Computed values

Calculations on trigonal Al4 As1 Bi5 Ga2 [P3m1, No. 156] with r²SCAN0 (remark: doubtful) yield a theoretical band gap of 0.47 eV. With HSE06, we obtain for hexagonal Ba5 Mg6 [P-6m2, No. 187] (remark: without LO-TO splitting) a highest zone-center phonon of 231 cm-1. With LDA, we obtain for B2 NiTi [Pm-3m] a volume of 12.7 Å³/atom. As measured, NiTi (P21/m) has a volume of 13.73 Å³/atom (diffraction). With PBEsol, we obtain for tetragonal Cu1 Ge4 Ir8 Li3 [I4/mmm, No. 139] a volume of 13.0 Å³/atom. With HSE06+D3(BJ), we obtain for trigonal S3 Se5 Ti3 V1 [P3m1, No. 156] (+3% uniaxial strain along [1-100]) a theoretical band gap of 0.00 eV. With HSE06, we obtain for tetragonal Cu2 Ir1 Mo4 Rh1 [P4/mmm, No. 123] a formation energy of 0.14 eV/atom. Calculations on monoclinic Li2 Mn1 Se4 Zr1 [P2/m, No. 10] (spins alternating (001) planes) with PBEsol yield a density of states within about 0.4 eV of the Fermi level of 0.268 states/eV per atom, a largest spin moment on one atom of 4.040 μB and an energy relative to the ferromagnetic start of 3.40 meV per Mn atom. With PBEsol, we obtain for double perovskite Ba2GdSbO6 a magnetic moment of 0.70 μB/atom. With PET-MAD-S 1.6 (machine-learned potential), we obtain for Y4HfN5 [I4/m] an elastic constant C44 of 130.4 GPa, a Poisson's ratio (Hill average) of 0.183, a longitudinal speed of sound in a polycrystal of 6.927 km/s, a transverse speed of sound in a polycrystal of 4.314 km/s and an elastic Debye temperature of 586.8 K. With HSE06, we obtain for Ga2SiGeO6 [P31m] (at 12 GPa) a volume of 11.2 Å³/atom. With r²SCAN, we obtain for monoclinic Co1 Mo2 Si2 [C2/m, No. 12] (on the lattice of CoTi2Si2) a theoretical band gap of 0.00 eV. With HSE06, we obtain for rhombohedral ordered MgS0.2Se0.2Te0.6 [R3m, No. 160] a theoretical smallest direct gap of 2.523 eV. With LDA, we obtain for ZrTiFe2Ir2Al2 [P-4m2] (remark: doubtful: it includes the strain energy of another functional's geometry) a formation energy of -0.76 eV/atom. Calculations on monoclinic C2 N4 O4 Te3 [C2/c, No. 15] with HSE06+D3 yield a volume of 18.9 Å³/atom. Calculations on tetragonal Ag1 Al5 [P4/mmm, No. 123] with r²SCAN yield a density of states within about 0.2 eV of the Fermi level of 0.327 states/eV per atom. Calculations on Zr2TiPt4Si4 [Immm] (+1.2% uniaxial strain along [010]) with PBEsol yield a volume of 15.9 Å³/atom.